DFT (LDA) run on VPdGa (P-62m) finished: D(E) averaged from about 0.2 eV below to about 0.2 eV above EF = 1.213 states/eV per atom, spin polarisation in the vicinity of the Fermi level = 11.64 %, maximum site-projected spin moment = 0.198 Bohr magnetons
RPA@r²SCAN run on tetragonal NaCl2F (P4/mmm) finished: formation energy per atom = -1.4 eV atom⁻¹
DFT (LDA) run on Co2FeAl (Fm-3m), +1.5% uniaxial strain along [111] finished: D(E) averaged from about 0.2 eV below to about 0.2 eV above EF = 0.377 states/eV per atom, average Fermi velocity = 4.771 10⁵ m/s, spin polarisation in the vicinity of the Fermi level = 22.50 %, maximum site-projected spin moment = 2.642 Bohr magnetons; vs lab value: CoFe0.5Al0.5 (Pm-3m): ordered moment 2.68 μB (film, 10 nm, for Fe, 300 K, XMCD sum rules)
DFT (PBEsol) run on trigonal Ga5Al3N6As2 (P3m1) finished: lowest optical-branch frequency at the BZ center (negative for an imaginary mode) = 31.33 1/cm